First-principles data

TaPbSe2 (space group #187) (at 1 GPa) was studied in r2SCAN, where its mean atomic volume equals 24 Å³ per atom. Experiment gives TaPbSe2 (P-6m2) at ambient pressure a volume of 23.96 Å³/atom (diffraction).
MnCoTi2O6 (space group #146) was studied in PET-OMat-S (machine-learned potential), where its mean atomic volume equals 11 Å³ per atom.
WSSe (space group R3m) was studied in r²SCAN+rVV10, where its mean atomic volume equals 19 Å³ per atom.
MgZnO2 (space group R-3m) (-1.6% biaxial strain in the (0001) plane) was studied in LDA, where its mean atomic volume equals 9 Å³ per atom.
Within r2SCAN, zinc-blende aluminum nitride is found to have a mean atomic volume of 10 Å³ per atom. In the lab, AlN (P63mc) shows a volume of 10.43 Å³/atom (diffraction).
Within PBEsol, gallium antimonide (space group #123) is found to have a mean atomic volume of 25 Å³ per atom.
Nb2MoN3 (space group P-6m2) (-3% uniaxial strain along [1-100]) was studied in MACE-MPA-0 (machine-learned potential), where its mean atomic volume equals 11 Å³ per atom.
Sc3AlN4 (space group Pm) was studied in PBE, where its mean atomic volume equals 13 Å³ per atom.
Within MACE-MPA-0 (machine-learned potential), LaYTa2O8 (space group #3) (-2% biaxial strain in the (010) plane) is found to have a mean atomic volume of 13 Å³ per atom.
Within PET-MAD-S 1.6 (machine-learned potential), ordered Hf0.5Ti0.5Si (space group #11) is found to have a mean atomic volume of 16 Å³ per atom.
TiTaSiGe (space group #25) (-2% uniaxial strain along [010]) was studied in PET-OMat-S (machine-learned potential), where its mean atomic volume equals 16 Å³ per atom.
Within PBEsol, ordered Ga0.5Al0.5As (space group #160) (-1.6% biaxial strain in the (0001) plane) is found to have a mean atomic volume of 22 Å³ per atom.
Within PBE, GaInSb2 (space group Cm) is found to have a mean atomic volume of 26 Å³ per atom.
ordered Al0.75Ga0.25As (space group #215) (-0.75% biaxial strain in the (111) plane) was studied in PBEsol, where its mean atomic volume equals 23 Å³ per atom.
Within PET-OMat-S (machine-learned potential), BaCrSb2 (space group #139) (+1.5% uniaxial strain along [001]) is found to have a mean atomic volume of 31 Å³ per atom.
Within PBEsol, ReRu (space group #221) is found to have a mean atomic volume of 14 Å³ per atom.